First-principles data

| Crystal | Symmetry | System | Functional | Remark | Result | measured |
|---|---|---|---|---|---|---|
| Ga$_{2}$TaSc | Pmm2 | - | DFT (r2SCAN) | doubtful: it includes the strain energy of another functional's geometry | formation energy -0.21 eV per atom | - |
| TaSiCSn | P3m1 | - | DFT (LDA) | - | density of states N(E) averaged over approximately E$_{F}$ ± 0.4 eV 0.549 states/eV per atom | - |
| ScTiInC | P-6m2 | +5.4% shear strain between [0001] and [11-20] | PET-OMat-S (machine-learned potential) | - | energy relative to the unstrained structure 7.831 meV atom⁻¹; shear stress 2.684 GPa | - |
| SnGe$_{2}$ | P3m1 | - | DFT (PBE) | - | density of states N(E) averaged over approximately E$_{F}$ ± 0.2 eV 0.079 states/eV per atom | - |
| SnTiBa$_{2}$O$_{6}$ | Fm-3m | - | DFT (PBEsol) | - | ε$_{s}$ 31.1 | - |
| InB$_{3}$N$_{3}$P | P3m1 | - | r²SCAN+rVV10 | - | density of states N(E) averaged over approximately E$_{F}$ ± 0.2 eV 0.238 states/eV per atom | - |
| Sn$_{2}$Pd$_{3}$Ag$_{3}$ | Pmm2 | - | PET-OMat-S (machine-learned potential) | without LO-TO splitting | maximum zone-center phonon frequency (no LO-TO splitting) 177 cm⁻¹ | - |
| ZrGeO4 | R-3m | +1.2% shear strain between [1-100] and [0001] | DFT (r2SCAN) | doubtful | m$_{h}$* (harmonic average over directions) 2.594 m_e | - |
| 1T-tin diselenide | P-3m1 | [1-100]–[0001] shear strain: +3.6% | rev-vdW-DF2 | doubtful: the gap is so narrow that the bands may be inverted | m$_{h}$* (harmonic average over directions) 0.597 m_e | - |
| Nb$_{2}$Ti$_{3}$C$_{2}$N$_{3}$ | Imm2 | biaxially strained by -1.5% in the (001) plane | DFT (PBEsol) | - | density of states N(E) averaged over approximately E$_{F}$ ± 0.2 eV 0.384 states/eV per atom; energy relative to the unstrained structure 8.826 meV atom⁻¹; average of the two in-plane principal stresses (tension taken as positive) -9.398 GPa | - |
| HfBa$_{2}$O$_{4}$ | I4/mmm | at 4 GPa | DFT (PBEsol) | - | calculated smallest direct gap 3.558 eV | - |
| SnZrSi$_{2}$O$_{8}$ | Immm | - | DFT (PBEsol) | - | formation energy -2.56 eV per atom | - |
| Lu2Se3 | R-3c | - | HSE06@PBE | - | calculated smallest direct gap 3.260 eV | - |
| Sn$_{2}$TiC$_{3}$ | P3m1 | - | MACE-MPA-0 (machine-learned potential) | - | lowest optical phonon frequency at Γ (imaginary shown as negative) -479.4 cm⁻¹ | - |
| SnGeSbGaSe5 | P3m1 | - | rVV10 | - | density ρ 5.586 g cm⁻³; average nearest-neighbor distance 2.820 Å; a-axis length 4.062 Å; unit-cell edge length c 16.18 Å; mean first-shell distance ⟨R⟩ for the Se site 2.894 Å | - |
| NbWSe3S | - | sheet | DFT (PBE) | - | E$_{vac}$ − E$_{F}$ 5.47 eV | - |
| NbTaC | P3m1 | biaxially strained by +1.5% in the (0001) plane | DFT (PBEsol) | - | density of states N(E) averaged over approximately E$_{F}$ ± 0.2 eV 0.329 states/eV per atom; energy relative to the unstrained structure 10.05 meV atom⁻¹; average of the two in-plane principal stresses (tension taken as positive) 7.723 GPa | - |
| ordered HgS$_{0.5}$Se$_{0.5}$ | P3m1 | - | DFT (PBE) | - | formation energy -0.15 eV per atom | - |
| ordered MnS$_{0.5}$Se$_{0.5}$ | P-6m2 | -1% axial strain in the [1-100] direction | DFT (PBEsol) | - | net spin moment 0.00 Bohr magnetons per atom | - |
| monoclinic zirconium dioxide | P2$_{1}$/c | biaxially strained by -1.5% in the (001) plane | DFT (PBE) | - | longest center-to-vertex distance in the Zr coordination polyhedron 2.295 Å; strain component in the direction normal to (001) 1.455 % | - |
| IrCoNi2Si4 | Pm | -2.4% biaxial strain in the (001) plane | GFN1-xTB (tight binding) | doubtful: it relaxed to a cell whose proportions differ from the given one's by over 8% | mean atomic volume 13.4 A^3/atom | - |
| Zn$_{2}$SnO$_{3}$ | C2 | - | DFT (PBE) | - | calculated smallest direct gap 0.562 eV | - |
| ScYN$_{2}$ | P3m1 | - | B3LYP | doubtful: the step to a band edge, which was taken from another method's bands, may not hold here | calculated smallest direct gap 2.047 eV | - |
| ordered W$_{0.5}$Mo$_{0.5}$S$_{2}$ | P-6m2 | biaxially strained by -1.5% in the (0001) plane | GFN1-xTB (tight binding) | doubtful: it relaxed to a cell whose proportions differ from the given one's by over 8% | mean atomic volume 16.9 A^3/atom | - |
| 3C-silicon carbide | - | - | r²SCAN+rVV10 | without LO-TO splitting | maximum zone-center phonon frequency (no LO-TO splitting) 801 cm⁻¹ | highest zone-centre phonon 797.5 cm⁻¹ (3C (zinc blende), 292 K, FTIR reflectance) |
| MoGa7 | Fm-3m | - | WC | - | density of states N(E) averaged over approximately E$_{F}$ ± 0.2 eV 0.710 states/eV per atom | - |
| ZrSi$_{2}$O$_{6}$ | C222 | at 12 GPa | DFT (PBEsol) | - | electron effective mass 0.73 m_e | - |
| MoWS$_{2}$Se$_{2}$ | P-6m2 | - | PBE+D3(BJ) | - | calculated smallest direct gap 0.674 eV | MoWS2Se2 (alloy, P63/mmc): optical gap 1.74 eV (nanostructure, UV-Vis absorbance) |
| Co$_{4}$Fe | C2/m | +1% axial strain in the [100] direction | MEAM (force field) | - | mean atomic volume 11.3 A^3/atom | - |
| FeZr$_{6}$Te$_{2}$ | P-62m | uniaxial strain ∥ [1-100]: +3%, transverse dimensions constant | DFT (PBE) | - | density of states N(E) averaged over approximately E$_{F}$ ± 0.2 eV 0.794 states/eV per atom | - |
| Hg$_{4}$SSe$_{2}$Te | Cm | - | DFT (PBEsol) | - | density ρ 8.104 g cm⁻³; average nearest-neighbor distance 2.514 Å; a-axis length 16.02 Å; unit-cell parameter b 4.249 Å; unit-cell edge length c 7.580 Å; conventional-cell β 117.2 deg | - |
| AgAlSSe | R3m | - | DFT (PBE) | - | bulk modulus B$_{0}$ 48 GPa | - |